PBEsol ΔSCF, scaled to measurement gives ordered Ba₀.₂Ca₀.₈S (space group C2/m) (site: Ba) an E_abs(Ce³⁺, lowest 4f→5d) of 2.79 eV and a Ce³⁺ 5d–4f emission energy of 2.54 eV.